{"compound": "Sc2Ti6O", "space_group": "No. 164", "method": "r2SCAN meta-GGA", "remark": "without LO-TO splitting", "top zone-centre optical mode [cm-1]": 464}
{"compound": "Sc2Pd4ZnGa", "space_group": "P4/mmm", "method": "DFT (PBEsol)", "remark": "without LO-TO splitting", "top zone-centre optical mode [cm-1]": 253}
{"compound": "Tl2CdPbBr6", "space_group": "R3", "system": "on the lattice of Tl2SrPbBr6", "method": "r2SCAN meta-GGA", "remark": "without LO-TO splitting", "top zone-centre optical mode [cm-1]": 145}
{"compound": "TlGeP", "space_group": "No. 156", "method": "HSE06 hybrid DFT", "remark": "without LO-TO splitting", "top zone-centre optical mode [cm-1]": 362}
{"compound": "CrHf4", "space_group": "No. 87", "system": "lattice fixed to that of Ta4Cr", "method": "r2SCAN meta-GGA", "remark": "without LO-TO splitting", "top zone-centre optical mode [cm-1]": 269}
{"compound": "Cu3AuMg2", "space_group": "No. 166", "method": "HSE06 hybrid DFT", "remark": "without LO-TO splitting", "top zone-centre optical mode [cm-1]": 282}
{"compound": "Na2RbTeF", "space_group": "No. 123", "method": "DFT (PBEsol)", "remark": "without LO-TO splitting", "top zone-centre optical mode [cm-1]": 290}
{"compound": "wurtzite AlN", "system": "uniaxial strain ∥ [0001]: -0.5%", "method": "r2SCAN meta-GGA", "remark": "without LO-TO splitting", "top zone-centre optical mode [cm-1]": 744, "observed": "AlN (F-43m): highest zone-centre phonon = 646 cm⁻¹ (film, infrared spectroscopic ellipsometry)"}
{"compound": "AlInSc2N4", "space_group": "No. 156", "method": "r2SCAN meta-GGA", "remark": "without LO-TO splitting", "top zone-centre optical mode [cm-1]": 756}
{"compound": "InSc3Zn2O8", "space_group": "No. 166", "method": "MACE-MPA-0 (machine-learned potential)", "remark": "without LO-TO splitting", "top zone-centre optical mode [cm-1]": 592}
{"compound": "SnZn4S3Se2", "space_group": "No. 44", "method": "DFT (PBEsol)", "remark": "without LO-TO splitting", "top zone-centre optical mode [cm-1]": 258}
{"compound": "FeSi", "space_group": "Pm-3m", "system": "+2% biaxial strain in the (111) plane, other dimensions held", "method": "r2SCAN meta-GGA", "remark": "without LO-TO splitting", "top zone-centre optical mode [cm-1]": 336, "observed": "unstrained FeSi (cubic B20, P213): highest zone-centre phonon = 436 cm⁻¹ (Raman scattering)"}
{"compound": "WMoNaCs3O8", "space_group": "No. 156", "system": "+0.5% isotropic strain within the (0001) plane", "method": "DFT (PBEsol)", "remark": "without LO-TO splitting", "top zone-centre optical mode [cm-1]": 924}
{"compound": "WAlS4", "space_group": "Cmmm", "system": "+5.4% shear strain between [100] and [001]", "method": "MACE-MPA-0 (machine-learned potential)", "remark": "without LO-TO splitting", "top zone-centre optical mode [cm-1]": 431}
{"compound": "CsVI6", "space_group": "C2/m", "method": "PET-OMat-S (machine-learned potential)", "remark": "without LO-TO splitting", "top zone-centre optical mode [cm-1]": 131}
{"compound": "YNiCu", "space_group": "P-6m2", "method": "HSE06 hybrid DFT", "remark": "without LO-TO splitting", "top zone-centre optical mode [cm-1]": 227}
{"compound": "Sc2ZnGeN4", "space_group": "No. 82", "system": "lattice fixed to that of ZnSc2SnN4", "method": "DFT (PBEsol)", "remark": "without LO-TO splitting", "top zone-centre optical mode [cm-1]": 618}
{"compound": "TlAt", "space_group": "No. 225", "method": "DFT (PBEsol)", "remark": "without LO-TO splitting", "top zone-centre optical mode [cm-1]": 48}
{"compound": "Al4GeO8", "space_group": "No. 12", "system": "uniaxial strain ∥ [100]: -1%", "method": "r2SCAN meta-GGA", "remark": "without LO-TO splitting", "top zone-centre optical mode [cm-1]": 910}
{"compound": "ε-InSe", "space_group": "P-6m2", "method": "PET-OMAD-S+D3(BJ) (machine-learned potential)", "remark": "without LO-TO splitting", "top zone-centre optical mode [cm-1]": 228, "observed": "highest zone-centre phonon = 226 cm⁻¹ (Raman scattering)"}
{"compound": "TlRb2I3", "space_group": "No. 71", "system": "+1.5% isotropic strain within the (001) plane", "method": "r2SCAN meta-GGA", "remark": "without LO-TO splitting", "top zone-centre optical mode [cm-1]": 78}
{"compound": "InGaAl4P6", "space_group": "P3m1", "method": "PET-MAD-S 1.6 (machine-learned potential)", "remark": "without LO-TO splitting", "top zone-centre optical mode [cm-1]": 473}
{"compound": "Pt2SSe", "space_group": "P-4m2", "system": "-1% uniaxial strain along [110]", "method": "r2SCAN meta-GGA", "remark": "without LO-TO splitting", "top zone-centre optical mode [cm-1]": 427}
{"compound": "Mg3Zn2O5", "space_group": "C2/m", "system": "-1.5% biaxial strain in the (010) plane", "method": "r2SCAN meta-GGA", "remark": "without LO-TO splitting", "top zone-centre optical mode [cm-1]": 589}
{"compound": "NiPtGeSi", "space_group": "No. 25", "system": "at 5 GPa", "method": "DFT (PBEsol)", "remark": "without LO-TO splitting", "top zone-centre optical mode [cm-1]": 402}
{"compound": "Rh4AgLi", "space_group": "Pmmm", "system": "+1.2% shear strain between [010] and [001]", "method": "r2SCAN meta-GGA", "remark": "without LO-TO splitting", "top zone-centre optical mode [cm-1]": 525}
{"compound": "In2Ba3As3P", "space_group": "No. 5", "system": "at 3 GPa", "method": "r2SCAN meta-GGA", "remark": "without LO-TO splitting", "top zone-centre optical mode [cm-1]": 319}
{"compound": "NiHfZrSi3", "space_group": "No. 38", "system": "lattice fixed to that of ZrTiNiSi3", "method": "r2SCAN meta-GGA", "remark": "without LO-TO splitting", "top zone-centre optical mode [cm-1]": 416}
{"compound": "baddeleyite-type NbNO", "space_group": "P21/c", "method": "DFT (PBEsol)", "remark": "without LO-TO splitting", "top zone-centre optical mode [cm-1]": 795}
{"compound": "Ru3WTa4", "space_group": "No. 123", "method": "MACE-MPA-0 (machine-learned potential)", "remark": "without LO-TO splitting", "top zone-centre optical mode [cm-1]": 188}
{"compound": "TiZrPt2S4Se4", "space_group": "No. 12", "method": "BEEF-vdW", "remark": "without LO-TO splitting", "top zone-centre optical mode [cm-1]": 302}
{"compound": "HfCr2N", "space_group": "P4/nmm", "method": "MACE-MPA-0 (machine-learned potential)", "remark": "without LO-TO splitting", "top zone-centre optical mode [cm-1]": 563}